| crystal | space group | case | measured | functional | remark | result |
|---|---|---|---|---|---|---|
| CaPdSb2O6 | R3, #146 | - | - | HSE | - | calculated band gap Eg 2.11 eV |
| PtS | P42/m | -0.75% biaxial strain in the (001) plane | unstrained PtS (tetragonal, B17, P42/mmc): optical gap = 0.8 eV (polycrystal) | HISS+SOC | - | calculated smallest direct gap 1.914 eV; E(ε) − E(0) 1.727 meV atom⁻¹; mean biaxial stress (tension positive) -2.189 GPa |
| YTlSe2 | R-3m | - | - | GGA-PBEsol | without LO-TO splitting | maximum zone-center phonon frequency (no LO-TO splitting) 197 cm-1 |
| ScGe2NbO8 | I-4 | - | - | GGA-PBEsol | doubtful | harmonic mean of the directional hole effective masses 3.215 m₀ |
| NbVMo2Se8 | Pmm2 | - | - | r²SCAN | - | electronic density of states near the Fermi level (within about 0.4 eV) 0.407 states/eV per atom; spin polarization ratio near the Fermi energy -19.07 %; largest atomic spin magnetic moment 0.924 Bohr magnetons |
| Ti2ZnGa3 | R-3m, #166 | - | - | GGA-PBEsol | without LO-TO splitting | maximum zone-center phonon frequency (no LO-TO splitting) 356 cm-1 |
| PoAl2S4 | I4/m, #87 | - | - | PET-MAD-S 1.6 (machine-learned potential) | - | mean atomic volume 24.6 Å3/atom |
| YGaAl3N5 | Imm2, #44 | +1.5% biaxial strain in the (100) plane | - | GGA-PBEsol | - | ε(0) 11.1 |
| Bi2SiO5 | Cmc21 | -1.5% biaxial strain in the (100) plane | - | r²SCAN | - | largest Si–ligand distance in the first coordination shell 1.658 Å; out-of-plane strain ε⊥ for the (100) orientation 1.109 % |
| Sc2Se3 | R-3c, #167 | - | - | LDA | doubtful | effective mass of electrons 0.97 m₀ |
| BaSi2 | P6/mmm | +1% uniaxial strain along [11-20], other dimensions held | BaSi2 (orthorhombic, Pnma): highest zone-centre phonon = 486 cm⁻¹ (film, Raman microscopy) | r²SCAN | without LO-TO splitting | maximum zone-center phonon frequency (no LO-TO splitting) 417 cm-1 |
| InSb3STe5 | Pm, #6 | on the lattice of BiSb3STe5 | - | rVV10 | - | wavenumber of the lowest-lying optical phonon at the Brillouin zone centre (negative if imaginary) 29.29 cm-1 |